{"formula": "CdHgSTe", "sg": "R3m", "case": "under 0.5 GPa", "xc": "PBEsol+D3", "average volume per atom [Å3/atom]": 28}
{"formula": "B20 cobalt monosilicide", "case": "-1% equibiaxial strain in (001)", "xc": "PET-MAD-S 1.6 (machine-learned potential)", "remark": "without LO-TO splitting", "highest Γ-point phonon frequency [cm-1]": 451, "experiment": "unstrained CoSi (P213): highest zone-centre phonon = 420 cm⁻¹ (single crystal, infrared reflectivity)"}
{"formula": "GaVTe4", "sg": "P2/m", "xc": "PBE", "magnetization M [μ_B/atom]": 0.0}
{"formula": "InAlO3", "sg": "R3c", "xc": "LDA", "harmonic average of the effective mass of holes over crystal directions [m₀]": 2.709}
{"formula": "TaNb3N4", "sg": "Pmm2", "xc": "PBE", "distance from Nb to its farthest first-shell neighbor [Å]": 2.224}
{"formula": "Ti2Ta3Nb3C4", "sg": "P3m1", "xc": "optB88-vdW", "average volume per atom [Å3/atom]": 14}
{"formula": "ZnSnO3 (zinc tin trioxide)", "sg": "R3c", "case": "uniaxially strained by +1.5% along [0001]", "xc": "PET-OMAD-S (machine-learned potential)", "average volume per atom [Å3/atom]": 11}
{"formula": "Hf5CN4", "sg": "R-3m", "case": "-1.5% equibiaxial strain in (0001)", "xc": "PBE", "lattice parameter a [Å]": 3.176, "c-axis length [Å]": 39.94, "mass density [g/cm³]": 13.71, "mean nearest-neighbour (NN) spacing [Å]": 2.255, "d_min(Hf–first shell) [Å]": 2.250, "distance from Hf to its farthest first-shell neighbor [Å]": 2.304}
{"formula": "SiGe3", "sg": "P-4m2", "case": "-1% equibiaxial strain in (001)", "xc": "PBE", "calculated direct band gap [eV]": 0.778}
{"formula": "Ga5InP6", "sg": "P3m1", "xc": "PBEsol", "ΔHf [eV atom⁻¹]": -0.4}
{"formula": "PbS", "case": "sheet", "xc": "HSE06", "valence band maximum below the vacuum level [eV]": 4.7}
{"formula": "ZnV2O6 (zinc metavanadate)", "sg": "C2", "case": "uniaxially strained by +0.5% along [001]", "xc": "PBE", "harmonic average of the effective mass of holes over crystal directions [m₀]": 2.919}